Computed values

[r2SCAN meta-GGA] monoclinic CuNbO3 (C2/m): volume = 14 A^3/atom; vs experiment: volume 13.54 Å³/atom (diffraction)
[r²SCAN+rVV10] RbTe2O4Cl (P4/mmm): volume = 17 A^3/atom
[HSE06 hybrid DFT] tetragonal Th2N2Te (I4/mmm): volume = 22 A^3/atom; vs experiment: volume 21.81 Å³/atom (diffraction)
[r2SCAN meta-GGA] tetragonal ZrCuSiAs (P4/nmm): volume = 16 A^3/atom
[vdW-DF3-opt2] Bi(IO3)2Cl (C2): volume = 18 A^3/atom
[r2SCAN meta-GGA] tetragonal HfCl2F2 (I4/mmm): volume = 25 A^3/atom
[r2SCAN meta-GGA] tetragonal Eu2BrClF2 (P4mm): volume = 21 A^3/atom
[DFT (PBEsol)] monoclinic La2Rh2Al (C2/c): volume = 21 A^3/atom
[r²SCAN+rVV10] α-Na3SbS4: volume = 23 A^3/atom; vs experiment: volume 23.39 Å³/atom (diffraction)
[DFT (PBE)] trigonal YZrOs4 (P-3m1): volume = 18 A^3/atom
[DFT (PBE)] cubic La2ScMg (Fm-3m): volume = 31 A^3/atom
[DFT (PBE)] monoclinic NaYIn2Br6 (P21/c): volume = 35 A^3/atom
[DFT (PBE)] cubic Li2PtGa (F-43m): volume = 14 A^3/atom; vs experiment: volume 13.97 Å³/atom (diffraction)
[BEEF-vdW] tetragonal LiBiZrF8 (I-4): volume = 14 A^3/atom
[r2SCAN meta-GGA] tetragonal CaBeSi (I41md): volume = 19 A^3/atom
[r2SCAN meta-GGA] NaYCdF6 (Imm2): volume = 13 A^3/atom
[DFT-LDA] InRh5V6O24 (C2/m): volume = 12 A^3/atom
[r²SCAN+rVV10] cubic Au4TiTe4 (P-43m): volume = 27 A^3/atom
[r2SCAN meta-GGA] LaCuSi (P63/mmc): volume = 21 A^3/atom; vs experiment: volume 21.41 Å³/atom (diffraction)
[r2SCAN meta-GGA] orthorhombic Gd2O2ClF (Amm2): volume = 16 A^3/atom
[DFT (PBEsol)] Ba2MgZn2 (P4/mbm): volume = 31 A^3/atom
[r²SCAN+rVV10] orthorhombic MoO3 (Ima2): volume = 13 A^3/atom; vs experiment: MoO3 (Pnma): volume 12.69 Å³/atom (diffraction)
[r2SCAN meta-GGA] LuRh2B2C (I4/mmm): volume = 12 A^3/atom
[r2SCAN meta-GGA] HfGeSe (P4/nmm): volume = 19 A^3/atom; vs experiment: volume 18.61 Å³/atom (diffraction)
[DFT (PBE)] 1T-NbS2 (P-3m1): volume = 22 A^3/atom
[r2SCAN meta-GGA] rhombohedral Li2ZrTeO6 (R3): volume = 11 A^3/atom; vs experiment: volume 10.69 Å³/atom (diffraction)
[r2SCAN meta-GGA] trigonal TaIr3Sn5 (P3m1): volume = 21 A^3/atom
[HSE06+D3] rhombohedral GaS (R-3m): volume = 21 A^3/atom; vs experiment: GaS (P63/mmc): volume 21.57 Å³/atom (diffraction)
[r²SCAN+rVV10] tetragonal KRhAsF (P4/mmm): volume = 21 A^3/atom
[r²SCAN+rVV10] pyrite-type CdO2: volume = 12 A^3/atom
[r2SCAN meta-GGA] cubic CsBi3F10 (Fm-3m): volume = 16 A^3/atom
[r2SCAN meta-GGA] orthorhombic Cs2BiF5 (Cmcm): volume = 22 A^3/atom